First-principles data

| compound | space group | system | experimental value | functional | remark | result |
|---|---|---|---|---|---|---|
| cubic BYNO (Ba2YNbO6) | Fm-3m | (110) facet, 9.0 Å thick film | - | DFT (r2SCAN) | - | valence band maximum below the vacuum level 5.5 eV |
| Sr2MnO4 | - | film with its surfaces parallel to the (001) planes, ca. 12 Å thick | - | DFT (r2SCAN) | not the ground state | valence band maximum below the vacuum level 3.8 eV |
| monoclinic ordered Al0.625Ga0.375P0.125As0.875 | Cm | - | - | DFT-PBE | - | mean interatomic distance between gallium and its 4 nearest neighbouring atoms 2.476 Å; mean interatomic distance between aluminum and its 4 nearest neighbouring atoms 2.470 Å |
| Nb2Br5Cl3 | Cm | - | - | r2SCANh | - | theoretical band gap 1.7 eV |
| tetragonal potassium tetrafluorogallate (KGaF4) | I-4m2 | (100) facet, 11.2 Å thick film | - | DFT-PBEsol | doubtful: the pseudopotential, basis or grid may have caused an error | average nearest-neighbor distance 1.978 Å; closest atom–atom distance 1.833 Å |
| rhombohedral ordered Hf0.25Ti0.75N | R-3m | neutral vacant Ti site (site 2 of 2), 32-atom supercell, referenced to the pure elements | - | LAK | doubtful: it includes the strain energy of another functional's geometry | defect formation enthalpy ΔHf 2.1 eV |
| rock-salt cadmium sulphide | - | - | CdS (F-43m): volume 24.81 Å³/atom (diffraction) | vdW-DF2 | - | volume per atom 23 Å³/atom |
| triclinic SnGe2Te2Se | P1 | - | - | SevenNet-l3i5 (machine-learned potential) | - | Hill-averaged shear modulus GH 11.93 GPa; VRH-averaged elastic modulus E 31.59 GPa; maximum zone-centre vibrational frequency of the computational cell 175.7 cm-1; ΔH_mix relative to SnGe2Te3 (Cm) and SnGe2Se3 (Cm) 5.299 meV per atom; ν (Hill average) 0.324; longitudinal sound velocity vl (polycrystalline) 2.821 km/s |
| tetragonal AuIn | P4/mmm | (110) facet, 13.0 Å thick film | bulk AuIn (phase not stated): band gap 0 eV (a metal, no gap) | WC | - | theoretical band gap 0.0 eV |
| rhombohedral ordered Ba0.5Sr0.5F2 | R-3m | Ca atom occupying a Sr lattice site, 1-in-4 replacement | - | DFT-PBE | - | a 4.273 Å; cell length c 20.84 Å; avg. dopant–NN distance (8 neighbors) 2.500 Å; relative change in mean atomic volume -1.957 % |
| PbBr2 | R-3m | sheet, 3 layers | - | DFT-PBE | - | electron affinity 4.5 eV |
| monoclinic ordered Ta0.5Nb0.5SSe | C2/m | - | - | PBE+D3(BJ) | - | volume per atom 20 Å³/atom |
| B27 titanium monosilicide | - | (001) facet, 7.5 Å thick film | - | DFT-PBEsol | doubtful: it includes the strain energy of another functional's geometry | surface formation energy 2.7 J m⁻² |
| orthorhombic aluminum oxide (Al2O3) | Pbcn | - | Al2O3 (phase not stated): band gap 8.8 eV (direct) | DFT (r2SCAN) | - | theoretical band gap 6.2 eV |
| orthorhombic ordered W0.5Mo0.5Se2 | Pmma | P atom occupying a Se lattice site (next to 2 Mo and 1 W), 1-in-16 replacement | - | PBE+D3(BJ) | - | a 12.54 Å; cell length b 3.283 Å; cell length c 5.690 Å; avg. dopant–NN distance (3 neighbors) 2.406 Å; relative change in mean atomic volume -1.475 % |
| Li4Cd2PbSn | R-3m | neutral Li vacancy (14-fold site), 32-atom cell, from the pure elements | - | PET-OMAD-S (machine-learned potential) | - | defect formation enthalpy ΔHf 0.9 eV |